{"compound": "Pd2Ag2Al", "space_group": "I4/mmm, tetragonal", "system": "shear strain of +3% between the [100] and [001] directions", "method": "HSE06 hybrid DFT", "theoretical energy gap [eV]": 0.00}
{"compound": "Al5P2Sb3", "space_group": "R3m, rhombohedral", "method": "r2SCAN meta-GGA", "crystal density [g/cc]": 3.635, "nearest-neighbor distance averaged over all atoms [Å]": 2.492, "lattice parameter a [Å]": 4.166, "⟨d_NN⟩ (Al site, 4-fold coordination) [Å]": 2.558}
{"compound": "ScPd2Zn3", "space_group": "P4mm", "method": "HSE06 hybrid DFT", "cell volume per atom [Å³/atom]": 15.7}
{"compound": "InGa2Al2As5", "space_group": "I-4m2, tetragonal", "system": "uniaxial strain ∥ [110]: +3%, transverse dimensions constant", "method": "HSE06 hybrid DFT", "theoretical energy gap [eV]": 1.18}
{"compound": "La2PtGa", "space_group": "Amm2", "method": "SevenNet-l3i5 (machine-learned potential)", "E_form [eV per atom]": -0.89}
{"compound": "CoAl3", "space_group": "Cmcm, orthorhombic", "method": "r2SCAN meta-GGA", "cell volume per atom [Å³/atom]": 13.4}
{"compound": "Sn2As2Te5", "space_group": "P-3m1, trigonal", "system": "under biaxial strain of +1% in the (0001) plane", "method": "rVV10", "remark": "doubtful: the gap is so narrow that the bands may be crossed or inverted", "theoretical lowest direct bandgap [eV]": 0.160}
{"compound": "V6AlGe", "space_group": "Amm2, orthorhombic", "method": "TM", "remark": "doubtful: the cell isn't fully relaxed", "DOS near E_F (about ±0.2 eV) [states/eV per atom]": 0.740}
{"compound": "Ca3GeO", "space_group": "Imma, orthorhombic", "method": "HSE03", "theoretical lowest direct bandgap [eV]": 0.487, "experiment": "optical gap 0.8 eV (from a Tauc plot for a direct gap, at room temperature, by diffuse reflectance, on a pressed powder)"}
{"compound": "ThOsH6", "space_group": "R-3m, rhombohedral", "system": "under biaxial strain of +2% in the (10-10) plane", "method": "HSE06 hybrid DFT", "theoretical energy gap [eV]": 3.12}
{"compound": "Co2FeAl", "space_group": "Fm-3m", "method": "DFT-LDA", "DOS near E_F (about ±0.2 eV) [states/eV per atom]": 0.384, "avg. Fermi velocity v_F [10⁵ m/s]": 4.710, "spin polarisation in the vicinity of the Fermi level [%]": 19.69, "maximum local spin moment [Bohr magnetons]": 2.632, "experiment": "CoFe0.5Al0.5 (Pm-3m): ordered moment 2.68 μB (film, 10 nm, for Fe, 300 K, XMCD sum rules)"}
{"compound": "InMnGaF6", "space_group": "P312", "system": "-3% biaxial strain in the (0001) plane", "method": "HSE06 hybrid DFT", "cell volume per atom [Å³/atom]": 16.7}
{"compound": "LaSi2NbO8", "space_group": "I-4m2, tetragonal", "method": "DFT (PBEsol)", "remark": "without LO-TO splitting", "highest Γ-point phonon frequency [cm⁻¹]": 1031}
{"compound": "CoN", "space_group": "F-43m, cubic", "method": "r2SCAN+rVV10", "cell volume per atom [Å³/atom]": 9.3}
{"compound": "Y6In2GaP3", "space_group": "C2/m, monoclinic", "method": "r2SCAN meta-GGA", "bulk elastic modulus [GPa]": 66}
{"compound": "TaCo2Al", "space_group": "Fm-3m, cubic", "system": "-0.75% strain applied along the [110] axis", "method": "mBEEF", "net magnetization [Bohr magnetons per atom]": 0.50, "experiment": "unstrained TaCo2Al (L2_1, Fm-3m): saturation moment per atom 0.375 μB"}